Computed values

## Si<sub>3</sub>P<sub>4</sub> (P6<sub>3</sub>/m, #176), P = 2 GPa
PBE0 results
computed minimum direct band gap: 1.301 eV

## defect chalcopyrite CdGa<sub>2</sub>Te<sub>4</sub> (I-4, #82), +1.5% strain along the [001] axis, no transverse cell relaxation
GGA-PBE results
computed minimum direct band gap: 1.005 eV

## YAuO<sub>2</sub> (P6<sub>3</sub>/mmc, #194), +3% biaxial strain parallel to (0001), zero out-of-plane strain
HSE06@PBE results
computed minimum direct band gap: 3.642 eV

## cubic RbCdF3 (Pm-3m), +0.75% shear strain between [001] and [110]
GGA-PBEsol results
computed minimum direct band gap: 4.558 eV

## In4TeS3, sheet, +3% biaxial strain in its plane
HSEsol results
computed minimum direct band gap: 2.427 eV

## WMo<sub>3</sub>S<sub>4</sub>Se<sub>4</sub> (Pm, #6), (001)-plane biaxial strain: +2%
GGA-PBE results
computed minimum direct band gap: 0.874 eV

## SnWO<sub>5</sub> (Pm, #6), (010)-plane biaxial strain: +2.25%
PBE0@PBE results
computed minimum direct band gap: 4.120 eV

## Sr2TiSnO6 (P4/mmm)
GGA-PBEsol results
computed minimum direct band gap: 2.321 eV

## RbLaTa<sub>2</sub>O<sub>7</sub> (P4/mmm, #123)
GGA-PBEsol results
computed minimum direct band gap: 2.290 eV

## WSSe, 2D sheet, +1.5% uniaxial strain along the shortest lattice vector, other dimensions fixed
HSE results
computed minimum direct band gap: 2.218 eV

## NaAlSTe (Pmm2, #25)
HSE results
computed minimum direct band gap: 1.325 eV

## 4H-ZnS (P63mc), -4.5% biaxial strain in the (0001) plane, other dimensions held
GLLB-SC results
computed minimum direct band gap: 3.784 eV
experimental value: unstrained ZnS (4H, P63mc): band gap = 3.85 eV

## Ge<sub>2</sub>Si (Imm2, #44)
GFN1-xTB (tight binding) results
computed minimum direct band gap: 0.689 eV

## tetragonal YOF
LDA results
computed minimum direct band gap: 5.083 eV
experimental value: YOF (R-3m): band gap = 7.2 eV (powder)

## rock-salt BaS, P = 2 GPa
GW (G0W0@LDA) results
computed minimum direct band gap: 3.682 eV
experimental value: BaS (NaCl type, Fm-3m) at ambient pressure: smallest direct gap = 3.94 eV (single crystal, 2 K, direct gap at X point)

## ordered Hf<sub>0.4</sub>Zr<sub>0.6</sub>O<sub>2</sub> (R-3m, #166), P = 2 GPa
GGA-PBEsol results
computed minimum direct band gap: 3.688 eV

## ordered Hf<sub>0.75</sub>Zr<sub>0.25</sub>O<sub>2</sub> (P-4m2, #115), (100)-plane biaxial strain: -1.5%
HSE06@PBE results
computed minimum direct band gap: 6.267 eV

## GeSi2N4 (Pm), +0.5% uniaxial strain along [100]
HSE06@PBE results
computed minimum direct band gap: 5.060 eV

## anatase TiO2 (I41/amd), -1.5% uniaxial strain along [001]
GW (G0W0@PBEsol) results
computed minimum direct band gap: 3.929 eV
experimental value: unstrained TiO2 (anatase, I41/amd): smallest direct gap = 3.5 eV

## RbAlO<sub>2</sub> (Fd-3m, #227)
LDA results
computed minimum direct band gap: 3.449 eV

## NaLiAsPN<sub>4</sub> (I-4, #82), +1.5% strain applied along the [001] axis
GGA-PBEsol results
computed minimum direct band gap: 4.316 eV

## Tl3NbSe4 (I-43m), -1% biaxial strain in the (110) plane
PW91 results
computed minimum direct band gap: 2.063 eV

## ZnTe (R3m, #160)
PBEsol+D3(BJ)+U results
computed minimum direct band gap: 1.559 eV
experimental value: ZnTe (F-43m): band gap = 2.26 eV (bulk)

## ordered Cd<sub>0.5</sub>Hg<sub>0.5</sub>Se (R3m, #160)
r²SCAN+rVV10 results
remark: doubtful: the gap is so narrow that the bands may be crossed or inverted
computed minimum direct band gap: 0.022 eV

## InGaPAs (P3m1, #156)
LDA results
computed minimum direct band gap: 0.233 eV

## Cd2STe (P3m1)
HSE results
computed minimum direct band gap: 0.683 eV

## ordered W<sub>0.75</sub>Mo<sub>0.25</sub>O<sub>3</sub> (P4, #75), -2% strain applied along the [001] axis
GGA-PBEsol results
computed minimum direct band gap: 0.667 eV

## CdZn<sub>5</sub>S<sub>6</sub> (P3m1, #156)
GGA-PBE results
computed minimum direct band gap: 1.585 eV

## InGaS<sub>3</sub> (R-3, #148), +1.5% strain applied along the [0001] axis
GGA-PBE results
computed minimum direct band gap: 0.351 eV
experimental value: unstrained InGaS3 (P61): band gap = 2.73 eV (imaging spectroscopic ellipsometry)

## zinc-blende AlAs (F-43m), -0.75% biaxial strain in the (001) plane
PBEsol0 results
computed minimum direct band gap: 3.227 eV
experimental value: unstrained AlAs (zincblende, F-43m): smallest direct gap = 3.1 eV (low temperature)

## ScBN<sub>2</sub> (P3m1, #156)
GGA-PBEsol results
computed minimum direct band gap: 1.927 eV

## Sc2AlN3 (I4/mmm), +1.2% biaxial strain in the (110) plane
GGA-PBE results
computed minimum direct band gap: 0.455 eV